Compound  Symmetry  System  Theory  Result  experimental value
C8H4N2  P21/c, no. 14  at 2 GPa  r2SCAN+D3(BJ)  computed minimum direct band gap 3.118 eV  -
Ag5Se2Cl  C2/m, no. 12  +2.4% biaxial strain in the (001) plane  DFT-HSE06  computed minimum direct band gap 2.154 eV; hole effective mass (harmonic mean over directions) 0.635 m₀; elastic strain energy 4.945 meV atom⁻¹; mean in-plane stress σ∥ (positive = tensile) 1.529 GPa  -
CuInSi2O6  R3, no. 146  -  DFT-HSE06  computed minimum direct band gap 2.350 eV  -
CdHfO3  R-3, no. 148  -  DFT-PBEsol  computed minimum direct band gap 3.104 eV  -
C5H9NO6S  P-1, no. 2  -  HSE06+D3  computed minimum direct band gap 4.642 eV  -
Ru2Ge3  R-3c, no. 167  +0.5% biaxial strain in the (10-10) plane  DFT-HSE06  computed minimum direct band gap 1.091 eV; elastic strain energy 0.731 meV atom⁻¹; mean in-plane stress σ∥ (positive = tensile) 1.405 GPa  unstrained Ru2Ge3 (tetragonal (high-temperature), P-4c2): band gap = 0.34 eV (high-temperature phase, from resistivity, resistivity vs temperature)
Ba4Zr3S10  I4/mmm  -3% uniaxial strain along [110]  DFT (LDA)  computed minimum direct band gap 0.410 eV  -
TiNBr  R-3m, no. 166  -  HSE06+D3(BJ)  computed minimum direct band gap 2.290 eV  -
ordered GeS1.5Se0.5  Cm, no. 8  -  r2SCAN+D3(BJ)  computed minimum direct band gap 2.044 eV  -
ordered Hg0.5Zn0.5Se0.125S0.125Te0.75  P1, no. 1  +2.4% biaxial strain in the (001) plane  DFT-HSE06  computed minimum direct band gap 0.506 eV  -
Cs2CuAuCl2Br4  I4/mmm  -3% uniaxial strain along [100]  DFT-HSE06  computed minimum direct band gap 1.284 eV; elastic strain energy 1.109 meV atom⁻¹; uniaxial stress (tension positive) -0.369 GPa  -
BaSrLaTaO6  Cm, no. 8  +3% uniaxial strain along [001], other dimensions held  sX-LDA  computed minimum direct band gap 4.878 eV  -
CsHgCoH6  P312  at 3 GPa  GLLB-SC  computed minimum direct band gap 3.440 eV  -
RbSrCl3  P4/mbm  -  rSCAN  computed minimum direct band gap 5.454 eV  -
ScGeBiTe4  -  nanosheet, +1.5% biaxial strain in its plane  GW (G₀W₀@PBEsol)  computed minimum direct band gap 1.298 eV  -
WMo2Se4Te2  P3m1, no. 156  -  DFT (LDA)  computed minimum direct band gap 0.802 eV  -
BiTaS4  Pnna, no. 52  -  DFT-HSE06  computed minimum direct band gap 0.605 eV; median photon energy hν for optical transitions 2.671 eV  -
Hg3Zn3Se4Te2  P3m1, no. 156  -  M06  computed minimum direct band gap 1.219 eV  -
Sn2Si5C  I-4, no. 82  -  DFT-PBEsol  computed minimum direct band gap 0.227 eV  -
HfZrTiSe6  P312, no. 149  -  OFR2  computed minimum direct band gap 0.763 eV  -
Pb3Ti2SnO9  Cm, no. 8  -3% uniaxial strain along [001]  DFT-r2SCAN  computed minimum direct band gap 2.924 eV  -
Pb4SrTe5  R-3m, no. 166  -  PBE0  computed minimum direct band gap 2.100 eV  -
KAu2PSe4  I222, no. 23  -  HSEsol  computed minimum direct band gap 1.753 eV; hole effective mass (harmonic mean over directions) 0.510 m₀  -
wurtzite ZnTe  P63mc  -  HSEsol  computed minimum direct band gap 2.064 eV  ZnTe (P63mc): band gap = 2.3 eV (nanostructure, micro-photoluminescence of single nanowires at room temperature)